Calculated properties

- MnSnS4 (P2/m, #10): rVV10 lattice parameter a 5.511 Å, lattice parameter b 3.587 Å, c 6.281 Å, volumetric mass density 4.037 g/cm³, mean nearest-neighbour distance 2.428 Å, angle between the a and c axes of the conventional cell 90.44 °
- YSc2Pd3 (P4/mmm, #123): r2SCAN+D3(BJ) volume per atom 18.7 A^3/atom
- Ba2MgF6 (I4/mmm), (100) surface, 8.0 Å film: DFT-HSE06 valence band maximum below the vacuum level 8.74 eV
- Zr2Ta3Ge4 (P21/c), (010) surface, 13.9 Å film: BEEF-vdW electronic density of states near the Fermi level (within about 0.2 eV) 0.486 states/eV per atom
- Ag3PSe4 (Pmn2_1, #31), (100) surface, 3.9 Å thick film: DFT-r2SCAN mean nearest-neighbour distance 2.346 Å, extent of the slab's atomic coordinates along the surface normal 3.787 Å, shortest interatomic distance d_min 2.217 Å
- RuNi2Cu (P4/mmm, #123), (110) surface, 5.4 Å thick film: DFT (LDA) electronic density of states near the Fermi level (within about 0.2 eV) 1.291 states/eV per atom
- MnGa4 (R-3m, #166), Al atom occupying a Ga lattice site, 1 in every 24 substituted: DFT-PBEsol lattice parameter a 7.801 Å, c 4.782 Å, average distance from the dopant site to its 2 nearest neighbors 2.399 Å, ΔV_atom/V_atom 0.056 %
- CaAl2SiO6 (Cc, #9), Zn atom occupying an Al lattice site (4-fold site), 1 in every 8 substituted: r2SCAN+D3(BJ) computed maximum gap around the Fermi energy 4.324 eV, computed energy of the lowest unoccupied state relative to the highest occupied state 0.655 eV
- La4PdAg3 (Pmm2), neutral Ag-on-La antisite (next to 3 Ag and 4 Pd), 32-atom cell, from the pure elements: PET-MAD-S 1.6 (machine-learned potential) defect formation energy 1.17 eV
- CaMgScIn (F-43m, #216), Y atom occupying a Sc lattice site, 1 in every 8 substituted: DFT-PBEsol electronic density of states near the Fermi level (within about 0.4 eV) 0.677 states/eV per atom
- Cd2ZnSeTe2 (I-4m2, #119), (100) surface, 8.8 Å thick film: HSEsol computed minimum direct band gap 2.095 eV
- Zr3Pt4 (R-3, #148), Al atom occupying a Pt lattice site (site 1 of 3), 1 in every 16 substituted: PET-OMat-S (machine-learned potential) substitutional energy 1.19 eV
- LaCu5 (F-43m, #216), neutral H interstitial, 24-atom cell, La-rich growth conditions: r2SCAN+SOC (remark: doubtful: it includes the strain energy of another functional's geometry) defect formation energy -0.09 eV
- 4H-tin(IV) sulfide: DFT-r2SCAN computed maximum gap around the Fermi energy 1.586 eV, computed energy of the lowest unoccupied state relative to the highest occupied state 1.586 eV [lab value: band gap = 2.22 eV (4-layer polytype, optical absorption)]
- YZrAs (P4/nmm, #129), (100) surface, 4.1 Å thick film: DFT-HSE06 E_vac − EF 3.48 eV
- W2Mo3N5 (P-6m2, #187): PET-MAD-S 1.6 (machine-learned potential) B0 303 GPa